1. wurtzite-stannite Cu2CdGeS4: HSE calculated Eg (direct) 1.72 eV, calculated energy gap including spin-orbit interaction 1.72 eV [measured: band gap 2.05 eV (orthorhombic wurtzite-like, quoted from earlier experiment), band gap 2.05 eV (orthorhombic)]